Calculated properties

formula	symmetry	method	atomic volume [A^3/atom]	observed
YSF	P$\bar{6}$m2	DFT-LDA	15.9	YSF (P63/mmc): volume = 19.75 Å³/atom (diffraction)
HfS$_2$	Pca2$_1$	r2SCAN meta-GGA	19.8	-